GW (G0W0 from HSE06) predicts that SbAsTe3 [No. 12] has a calculated least direct gap of 0.67 eV, a quasiparticle weight at valence top of 0.77, a quasiparticle weight at conduction bottom of 0.78, a calculated band gap with spin-orbit coupling of 0.46 eV and a calculated least direct gap with spin-orbit coupling of 0.55 eV.

HSE06 hybrid DFT gives TlGaBr4 [No. 14] a calculated least direct gap of 4.69 eV, a calculated band gap with spin-orbit coupling of 4.45 eV and a calculated least direct gap with spin-orbit coupling of 4.55 eV.

HSE06 hybrid DFT predicts that KAc2NpO6(O2) [No. 10] has a calculated least direct gap of 2.41 eV, a calculated band gap with spin-orbit coupling of 2.25 eV and a calculated least direct gap with spin-orbit coupling of 2.26 eV.

HSE06 hybrid DFT predicts that K3PbMn2Cl9 [No. 164] has a calculated least direct gap of 4.65 eV and a calculated band gap with spin-orbit coupling of 3.93 eV.

r2SCAN+U+rVV10 gives CsHg2TiI8 [No. 2] a calculated least direct gap of 1.81 eV and a calculated band gap with spin-orbit coupling of 1.58 eV.

HSE06 hybrid DFT gives BaCaCuF7 [P21/c] a calculated least direct gap of 3.69 eV.

r2SCAN+rVV10 predicts that RbPdPaS3 [No. 63] has a calculated least direct gap of 0.89 eV and a calculated band gap with spin-orbit coupling of 0.57 eV.

r2SCAN+rVV10 gives LiTlCeBr6 [No. 163] a calculated least direct gap of 0.71 eV and a calculated band gap with spin-orbit coupling of 0.64 eV.

In experiments on LuPO4 (I41/amd), the band gap is 8.27 eV (approximate). HSE06 hybrid DFT gives zircon-type LuPO4 [No. 141] a calculated least direct gap of 8.03 eV and a calculated band gap with spin-orbit coupling of 8.03 eV.

HSE06 hybrid DFT gives CaCr2O7 [No. 4] a calculated least direct gap of 3.73 eV and a calculated band gap with spin-orbit coupling of 3.72 eV.

HSE06 hybrid DFT predicts that BaCaTaN3 [No. 63] has a calculated least direct gap of 3.02 eV, a calculated band gap with spin-orbit coupling of 2.96 eV and a calculated least direct gap with spin-orbit coupling of 3.01 eV.

HSE06 hybrid DFT predicts that Cr3B7O13F [F-43c] has a calculated least direct gap of 4.83 eV.

HSE06 hybrid DFT gives C10H10Br6CuN2 [P-1] a calculated least direct gap of 2.34 eV.

In experiments on Sr3Cu2Sc2O5Se2 (I4/mmm), the band gap is 2.9 eV. HSE06 hybrid DFT predicts that Sr3Cu2Sc2O5Se2 [I4/mmm] has a calculated least direct gap of 2.75 eV and a calculated band gap with spin-orbit coupling of 2.71 eV.

HSE06 hybrid DFT predicts that MgFeSi4O10 [P4/ncc] has a calculated least direct gap of 4.50 eV.

HSE06 hybrid DFT predicts that ZnNbO3F [No. 12] has a calculated least direct gap of 5.49 eV and a calculated band gap with spin-orbit coupling of 5.40 eV.

HSE06 hybrid DFT gives ZnMo2O7 [No. 4] a calculated least direct gap of 4.91 eV and a calculated band gap with spin-orbit coupling of 4.81 eV.

HSE06 hybrid DFT gives CoV3O8 [No. 1] a calculated least direct gap of 2.18 eV.

HSE06 hybrid DFT gives CsHg2MnBr8 [No. 2] a calculated least direct gap of 1.34 eV and a calculated band gap with spin-orbit coupling of 1.15 eV.

HSE06 hybrid DFT gives CsAlH5As3O12 [No. 9] a calculated least direct gap of 5.76 eV and a calculated band gap with spin-orbit coupling of 5.76 eV.

r2SCAN meta-GGA gives K2Ca(SO4)2·H2O [P21/m] a calculated least direct gap of 6.32 eV.

HSE06 hybrid DFT predicts that SrAgIrF6 [No. 163] has a calculated least direct gap of 3.77 eV, a calculated band gap with spin-orbit coupling of 3.40 eV and a calculated least direct gap with spin-orbit coupling of 3.40 eV.

HSE06 hybrid DFT gives Na3Li2AtO6 [C2/m] a calculated least direct gap of 3.07 eV, a calculated band gap with spin-orbit coupling of 2.92 eV and a calculated least direct gap with spin-orbit coupling of 3.11 eV.

HSE06 hybrid DFT predicts that Cs2ThBr4Cl2 [C2/m] has a calculated least direct gap of 5.42 eV, a calculated band gap with spin-orbit coupling of 5.32 eV and a calculated least direct gap with spin-orbit coupling of 5.34 eV.